Simulation summary

Within r2SCAN, from the elastic constants, BiCo2O6 (P-31m) is found to have a v_L (polycrystal) of 5.72 km s⁻¹, a S-wave velocity V_S of the polycrystalline aggregate of 3.43 km s⁻¹ and a Debye temperature (T_D) derived from the elastic tensor of 509 K.
a (110)-oriented V4Zn surface (I4/mmm) was studied in r2SCAN meta-GGA, where its E_vac − E_F equals 4.57 eV.
a (312)-oriented Hf2Co surface (I4/mcm) was studied in r2SCAN meta-GGA, where its E_vac − E_F equals 3.95 eV.
Within r2SCAN meta-GGA, Sr2HfRuO6 (I4/m) is found to have a formation energy from the elements of -2.84 eV atom⁻¹.
Within r2SCAN meta-GGA, Sr2ScSbO6 (P21/c) is found to have a net magnetization of 0.00 μB/atom.
Within r2SCAN meta-GGA, the (100) surface of Lu2MnSe4 (Fd-3m) (remark: may be polar) is found to have a surface formation energy of 0.72 J/m2.
Measurements on BaLu2S4 (Pnma) find a density of 5.99 g/cm³ (CaFe2O4 type, X-ray density). Within r2SCAN meta-GGA, BaLu2S4 (Pnma) is found to have a density of 5.93 g/cm³, an energy relative to competing phases of -76 meV atom⁻¹ and an atomization energy per atom of 5.65 eV atom⁻¹.
a (011)-oriented Fe(C4H8O2)Cl2·2H2O surface (P2_1/c) was studied in r2SCAN+rVV10, where its surface formation energy equals 0.20 J/m2.
AlTi2V2N3 (P6_3/mmc) was studied in r2SCAN meta-GGA, where its largest local moment equals 0.92 μ_B, its volume magnetization μ_0M equals 0.00 T, its magnitude of the spin polarization at the Fermi level equals 0.00 % and its energetic preference for ferromagnetism over the lowest-lying alternative ordering equals -53 meV per magnetic atom.
Zn2GeS4 (I-42m) was studied in r2SCAN meta-GGA, where its K_0 equals 48 GPa.
Measurements on LiIrSn4 (I4/mcm) find a volume of 20.35 Å³/atom (diffraction). LiIrSn4 (I4/mcm) was studied in r2SCAN meta-GGA, where its V/N equals 20.8 A^3/atom.
LiCuTe (P4/nmm) was studied in HSE06 hybrid DFT, where its calculated smallest direct band-gap energy E_g,dir equals 2.35 eV.
Within r2SCAN+U, a (01-12)-oriented PbNiF6 surface (R-3) is found to have a surface formation energy of 0.45 J/m2.
Measurements on SiP2 (phase not stated) find a bulk modulus of 128.4 GPa (298 K). Within r2SCAN meta-GGA, pyrite-type SiP2 is found to have a K_0 of 120 GPa.
SiAs4Se8 (F-43m) was studied in a photovoltaic cell's simulation (drift-diffusion, with HSE06's gap and AMSET on r2SCAN's bands), where its power conversion efficiency under 450 nm laser illumination equals 16.1 %, its fill factor under 450 nm laser illumination equals 75 %, its I_sc per watt of incident laser power at 450 nm equals 363 mA/W and its Voc (450 nm laser) equals 0.59 V.
Within r2SCAN+rVV10, NaYCl4 (P-1) is found to have a calculated band gap of 4.93 eV.
In experiments on CuI (F-43m), the band gap is 3.12 eV (zincblende, direct, T up to about 10 K) and the band gap is 2.95 eV (sphalerite, 298 K, direct). γ-CuI was studied in HSE06 hybrid DFT, where its calculated smallest direct band-gap energy E_g,dir equals 2.67 eV and its calculated E_g (with SOC) equals 2.44 eV.
AlSiCN (P3m1) (non-spin-polarized) was studied in r2SCAN meta-GGA, where its density equals 3.16 g/cm³ and its atomization energy per atom equals 5.63 eV atom⁻¹.
Within r2SCAN meta-GGA, Ti3Tl (I4/mmm) is found to have a V/N of 18.4 A^3/atom.
Measurements on CaMoO4 (I41/a) find a formation enthalpy of -1541.4 kJ/mol (single crystal, 298 K). Within r2SCAN meta-GGA, powellite (CaMoO4) (non-spin-polarized) is found to have a formation energy from the elements of -2.75 eV atom⁻¹.
RhAu8 (I4/mmm) was studied in r2SCAN meta-GGA, where its net magnetization equals 0.00 μB/atom.
Within G0W0 from HSE06, pyrochlore Sc2Si2O7 (Fd-3m) (start: HSE06) is found to have a minimum direct G0W0 band gap (HSE06 starting point) of 7.33 eV and an E_g^dir − E_g (HSE06+G0W0) of 0.11 eV.
Within r2SCAN meta-GGA, Ag2MgGeS4 (P-42m) is found to have a net magnetization of 0.00 μB/atom.
Sr3Ni2O5 (Immm) was studied in r2SCAN+U, where its net magnetization equals 0.00 μB/atom.